Task: estimate the SOGGA11 result for tetragonal CsRbNa2S2 (P4mm) (remark: doubtful).
Answer: hole mass (harmonic mean over directions) 1.904 m_e

Q: What does r2SCAN give for orthorhombic WMoRu5Ag (Amm2)?
A: The lattice constant a is 4.377 Å, the lattice constant b is 5.529 Å, the lattice constant c is 9.467 Å, the density is 12.94 g/cm³ and the mean distance to the nearest neighbour is 2.674 Å.

Task: estimate the PBEsol result for cubic Ca2ZrFeO6 (Fm-3m) (remark: doubtful; without LO-TO splitting).
Answer: top optical phonon 867 cm⁻¹

Q: What does mBEEF give for rhombohedral V3Mo2 (R-3m)?
A: The volume is 14 Å³ per atom.

Task: estimate the r2SCAN result for PbSiP2 (I-42d).
Answer: energy of formation -0.1 eV per atom

Q: What does r2SCAN give for K2SrGeCl6 (R3)?
A: The volume is 31 Å³ per atom.

Task: estimate the PBEsol result for cubic Ag6InSn (Fm-3m).
Answer: computed band gap 0.0 eV

Task: estimate the r2SCAN+rVV10 result for rhombohedral BiSb3Se4Te2 (R3m).
Answer: hole mass (harmonic mean over directions) 0.301 m_e

Q: What does PBEsol give for Heusler MnCo2Ti (at the lattice parameters of MnCo2Sn)?
A: The lowest optical phonon at the zone centre (negative if imaginary) is 191.6 cm⁻¹.

Task: estimate the HSE06 result for tetragonal CsK3S2 (P-4m2).
Answer: computed smallest direct gap 3.099 eV

Task: estimate the r2SCAN result for Ca3LaCd4Si4 (C2/m).
Answer: energy of formation -0.4 eV per atom

Q: What does r2SCAN give for β-BeO?
A: The lattice constant a is 4.612 Å, the lattice constant c is 2.686 Å, the density is 2.908 g/cm³ and the mean distance to the nearest neighbour is 1.614 Å.
In the lab, BeO (P42/mnm) shows a = 4.75, c = 2.74 Å (β) and a density of 2.69 g/cm³ (β, tetragonal, theoretical density, high-temperature phase).

Q: What does HSE06+BSE give for YLu3O8 (Cm) (remark: doubtful)?
A: The binding energy of the lowest direct exciton is 1.556 eV, the energy of the lowest bright exciton is 4.276 eV and the refractive index at 589 nm with excitons is 2.028.

Q: What does PBEsol give for tetragonal Pt2Si (shear strain of +3.6% between the [110] and [001] directions)?
A: The lowest optical phonon at the zone centre (negative if imaginary) is 136.4 cm⁻¹.

Q: What does HISS give for Heusler ZrRu2Sn ((001) biaxial strain, ε = -0.5%) (remark: doubtful)?
A: The computed smallest direct gap is 0.867 eV.

Q: What does SCAN give for tetragonal RbMgAgTe2 (I-4m2) (+1% strain along [001], no Poisson relaxation)?
A: The energy relative to the unstrained cell is 0.243 meV/atom and the uniaxial stress, positive in tension is 0.367 GPa.

Q: What does HSE06 give for rhombohedral Lu2SiS (R-3m)?
A: The elastic Debye temperature is 294.1 K.

Q: What does vdW-DF3-opt2 give for GePTe3 (R-3) (-1.5% biaxial strain in the (0001) plane)?
A: The volume is 28 Å³ per atom.

Task: estimate the r2SCAN result for Cs2Na3AgF6 (C2).
Answer: volume 18 Å³ per atom

Task: estimate the r2SCAN result for Cr3Si-type Ta3Pt (remark: without LO-TO splitting).
Answer: top optical phonon 249 cm⁻¹

Q: What does PBEsol give for monoclinic Mg2Nb2O7 (C2/m) (remark: without LO-TO splitting)?
A: The top optical phonon is 914 cm⁻¹.

Q: What does HSE12s give for Sr2MgGa7 (C222)?
A: The density of states within about 0.4 eV of the Fermi level is 0.244 states/eV per atom.

Q: What does optB88-vdW give for cubic Hf2RuCu (Fm-3m) (+1.6% strain along [110], no Poisson relaxation)?
A: The density of states within about 0.2 eV of the Fermi level is 0.771 states/eV per atom and the mean Fermi velocity is 3.678 10⁵ m/s.

Task: estimate the HSE06 result for InP.
Answer: computed band gap 1.4 eV
Measurements on it find a band gap of 1.35 eV (cubic (-43m)).

Q: What does r2SCAN give for monoclinic Zn2CdGe3As6 (C2)?
A: The mean distance from Zn to its 4 nearest neighbours is 2.435 Å and the mean distance from Cd to its 4 nearest neighbours is 2.583 Å.

Q: What does PBEsol give for monoclinic InGaAl2N3P (Pm)?
A: The density is 4.678 g/cm³, the mean distance to the nearest neighbour is 2.024 Å, the lattice constant a is 5.570 Å, the lattice constant b is 3.326 Å, the lattice constant c is 5.973 Å and the β of the conventional cell is 92.19 °.

Q: What does SevenNet-l3i5 (machine-learned potential) give for triclinic Ti2Sn2Te3SSe4 (P1) (shear strain of +2.4% between the [010] and [001] directions) (remark: without LO-TO splitting)?
A: The top optical phonon is 395 cm⁻¹.

Task: estimate the PET-OMat-S (machine-learned potential) result for tetragonal ZrTiAg (I4mm) (-1% axial strain in the [100] direction).
Answer: lowest optical phonon at the zone centre (negative if imaginary) 114.0 cm⁻¹

Q: What does PBEsol give for Hf3ZrO8 (I-42m)?
A: The shear modulus (Hill average) is 76.11 GPa, the Young's modulus (Hill average) is 202.9 GPa, the highest zone-centre vibration of the computed cell is 706.8 cm⁻¹, the energy of mixing from HfO2 and ZrO2 in the P42/nmc structure is 0.666 meV/atom and the Poisson's ratio (Hill average) is 0.333.

Q: What does PET-OMAD-S+D3(BJ) (machine-learned potential) give for 2H-WS2 (-3% axial strain in the [1-100] direction)?
A: The mean lattice thermal conductivity at 300 K is 128.9 W/(m K), the lattice thermal conductivity across the c axis at 300 K is 189.8 W/(m K), the lattice thermal conductivity along the c axis at 300 K is 7.006 W/(m K) and the mean lattice thermal conductivity at 300 K with a single isotope of each element is 168.0 W/(m K).
In the lab, unstrained WS2 (P63/mmc) shows a thermal conductivity of 53 W/(m K) (bilayer), a thermal conductivity of 124 W/(m K) (in the basal plane, 295 K) and a thermal conductivity of 2.9 W/(m K) (along c, 295 K, frequency-domain thermoreflectance).

Q: What does r2SCAN give for InBPSb (R3m)?
A: The density is 5.365 g/cm³, the mean distance to the nearest neighbour is 2.332 Å, the lattice constant a is 3.514 Å, the lattice constant c is 48.34 Å and the mean distance from the B site to its 4 nearest neighbours is 2.183 Å.

Task: estimate the HSE06 result for Sc2InN (R-3m).
Answer: density of states within about 0.2 eV of the Fermi level 0.400 states/eV per atom, mean Fermi velocity 5.804 10⁵ m/s, shear modulus (Hill average) 77.15 GPa, Young's modulus (Hill average) 187.6 GPa, elastic constant C11 226.6 GPa and elastic constant C12 62.54 GPa